Formula & Symmetry & Theory & Volume [Å³/atom] & measured \\
\hline
BaCdO2 & P3121 & optPBE-vdW & 20.3 & BaCdO2 (Pnma): volume 16.86 Å³/atom (diffraction) \\